DFT results

[r2SCAN+rVV10] Y2NiGa intermetallic [P21/m]: volume = 21.6 Å³ per atom
[r2SCAN meta-GGA] tantalum molybdenum carbide Ta2Mo2C3 [C2/m]: volume = 11.9 Å³ per atom
[r2SCAN meta-GGA] strontium platinum oxide Sr2Pt3O8 [C2/m]: volume = 14.1 Å³ per atom
[r2SCAN meta-GGA] InGa3Se4 [Pm]: volume = 26.9 Å³ per atom
[HSEsol] In4Se3 [Pnnm]: volume = 27.2 Å³ per atom
[r2SCAN meta-GGA] Ta3Ga intermetallic [Cmcm]: volume = 17.4 Å³ per atom
[HSE06 hybrid DFT] K2Mg3SiP4 [C222]: volume = 24.4 Å³ per atom
[r2SCAN meta-GGA] titanium nickel arsenide TiNi4As2 [P42/mnm]: volume = 12.6 Å³ per atom
[r2SCAN meta-GGA] bismuth titanium molybdenum oxide Bi16Ti15MoO56 [P-1]: volume = 12.8 Å³ per atom
[r2SCAN meta-GGA] magnesium hafnium nitride MgHf4N5 [I4/m]: volume = 11.3 Å³ per atom
[r2SCAN meta-GGA] Sr3Te2O9 [P63/mmc]: volume = 13.8 Å³ per atom
[HSE06+D3] SrCaPb [Pnma]: volume = 33.5 Å³ per atom; vs measured: volume = 35.84 Å³/atom (diffraction)
[r2SCAN meta-GGA] rhombohedral Mn5Al8: volume = 14.3 Å³ per atom
[r2SCAN meta-GGA] Co3Al2Si [P4/mmm]: volume = 11.0 Å³ per atom
[r2SCAN+rVV10] niobium germanide Nb3Ge2 [P4/mbm]: volume = 16.6 Å³ per atom
[r2SCAN meta-GGA] In2TeS4 [Pmma]: volume = 28.1 Å³ per atom